Calculated properties

hybrid DFT (HSE06) run on Ba3 Hf3 P4 Sb2 (space group P-1, no. 2) finished: average DOS within approximately ±0.4 eV of the Fermi level = 0.143 states/eV per atom
r2SCAN+SOC run on Cu1 O8 Pt1 Ru2 (space group Immm, no. 71), -1.5% biaxial strain parallel to (100) finished: average DOS within approximately ±0.4 eV of the Fermi level = 0.568 states/eV per atom, energy difference ΔE with respect to the unstrained lattice = 5.069 meV per atom, average in-plane stress (tensile positive) = -5.242 GPa
DFT (r2SCAN) run on Mo1 Se8 Ti1 W2 (space group Pmm2, no. 25), +2.25% shear, axes [010] and [100] finished: average DOS within approximately ±0.4 eV of the Fermi level = 0.293 states/eV per atom
BEEF-vdW run on yttrium disilicide (space group Fddd, no. 70) finished: average DOS within approximately ±0.4 eV of the Fermi level = 0.433 states/eV per atom
hybrid DFT (HSE06) run on Al3 Co1 Ge2 Sc3 (space group P-62m, no. 189) finished: average DOS within approximately ±0.4 eV of the Fermi level = 0.237 states/eV per atom
DFT (r2SCAN) run on Sc3Rh3Fe2CoCd3 (space group Imm2) (remark: doubtful: it relaxed to a cell whose proportions differ from the given one's by over 8%) finished: average DOS within approximately ±0.4 eV of the Fermi level = 0.595 states/eV per atom, spin polarization near the Fermi level = -37.42 %, largest on-site spin moment = 2.852 Bohr magnetons, mixing energy relative to ScRhFeCd and ScRhCoCd in the F-43m structure = -1.969 meV per atom
BLYP run on Ag2 Nb1 (space group P6/mmm, no. 191) finished: average DOS within approximately ±0.4 eV of the Fermi level = 0.440 states/eV per atom
DFT (PBEsol) run on Ba2 La2 S3 Te1 (space group Cm, no. 8) finished: average DOS within approximately ±0.4 eV of the Fermi level = 0.441 states/eV per atom, arithmetic mean of the Voigt and Reuss shear moduli = 31.24 GPa, Young's modulus (Voigt–Reuss–Hill average) = 79.47 GPa, highest Γ-point phonon frequency of the simulation cell = 228.3 cm-1, mixing energy relative to BaLaTe2 and BaLaS2 in the R-3m structure = 35.36 meV per atom, VRH Poisson's ratio = 0.272
DFT (r2SCAN) run on Sr4Au4Bi3Sb (space group P-43m) (remark: doubtful) finished: average DOS within approximately ±0.4 eV of the Fermi level = 0.110 states/eV per atom
DFT (PBEsol) run on Bi2 Pd1 (space group Pa-3, no. 205) finished: average DOS within approximately ±0.4 eV of the Fermi level = 0.474 states/eV per atom
DFT (PBEsol) run on vanadyl molybdate (space group P4/n, no. 85) finished: average DOS within approximately ±0.4 eV of the Fermi level = 0.132 states/eV per atom, spin polarization near the Fermi level = 43.88 %, largest on-site spin moment = 0.933 Bohr magnetons; vs experiment: ordered moment 0.41 μB (for V, 2 K, neutron powder diffraction)
rVV10 run on Se6 Si3 Sn2 (space group C2, no. 5) finished: average DOS within approximately ±0.4 eV of the Fermi level = 0.316 states/eV per atom
HSE12s run on C2 Ge1 Si8 Sn1 (space group Cm, no. 8) finished: average DOS within approximately ±0.4 eV of the Fermi level = 0.115 states/eV per atom, mixing energy relative to GeSi4C and SnSi4C in the P3m1 structure = 9.210 meV per atom
WC run on V6Mo3MnCr2 (space group Cmmm) finished: average DOS within approximately ±0.4 eV of the Fermi level = 0.790 states/eV per atom
DFT (PBEsol) run on Al5 Ga1 N5 P1 (space group P3m1, no. 156), +1% biaxial strain parallel to (0001) finished: average DOS within approximately ±0.4 eV of the Fermi level = 0.081 states/eV per atom, energy difference ΔE with respect to the unstrained lattice = 2.420 meV per atom, average in-plane stress (tensile positive) = 3.254 GPa
PBEsol+SOC run on BaMnFeP2 (space group I-4m2) (remark: doubtful: the result may owe much to the strain of another method's geometry) finished: average DOS within approximately ±0.4 eV of the Fermi level = 0.741 states/eV per atom, largest on-site spin moment = 2.901 Bohr magnetons
DFT-LDA run on As3 S1 Sc4 (space group Cmmm, no. 65) finished: average DOS within approximately ±0.4 eV of the Fermi level = 0.275 states/eV per atom
DFT (PBEsol) run on As4 Ni3 Pd1 Zn4 (space group P-43m, no. 215) finished: average DOS within approximately ±0.4 eV of the Fermi level = 0.351 states/eV per atom, arithmetic mean of the Voigt and Reuss shear moduli = 30.54 GPa, Young's modulus (Voigt–Reuss–Hill average) = 84.72 GPa, highest Γ-point phonon frequency of the simulation cell = 237.7 cm-1, mixing energy relative to NiZnAs and PdZnAs in the F-43m structure = 0.480 meV per atom, VRH Poisson's ratio = 0.387
DFT (r2SCAN) run on Zr8LiPdAg2 (space group I4/mmm), +1.5% shear strain between [100] and [001] finished: average DOS within approximately ±0.4 eV of the Fermi level = 0.673 states/eV per atom, energy difference ΔE with respect to the unstrained lattice = 0.846 meV per atom, tangential stress = 0.881 GPa
DFT-LDA run on Mo4 S3 Se7 Sn1 (space group P3m1, no. 156) finished: average DOS within approximately ±0.4 eV of the Fermi level = 0.586 states/eV per atom
LDA+U run on Ni2 Sc1 Si2 (space group I4/mmm, no. 139), fixed EuNi2Si2 cell finished: average DOS within approximately ±0.4 eV of the Fermi level = 0.689 states/eV per atom
DFT-LDA run on B1 Lu1 (space group P2_1/m, no. 11) finished: average DOS within approximately ±0.4 eV of the Fermi level = 0.598 states/eV per atom
hybrid DFT (HSE06) run on Co2 Fe3 Zr1 (space group Imm2, no. 44) finished: average DOS within approximately ±0.4 eV of the Fermi level = 0.339 states/eV per atom, spin polarization near the Fermi level = 5.07 %, highest Γ-point phonon frequency of the simulation cell = 358.9 cm-1, largest on-site spin moment = 3.400 Bohr magnetons
DFT-LDA run on Ba1 O8 Pd4 (space group R-3m, no. 166) (remark: doubtful: a missing or small moment may come from starting with too little spin, or none) finished: average DOS within approximately ±0.4 eV of the Fermi level = 0.836 states/eV per atom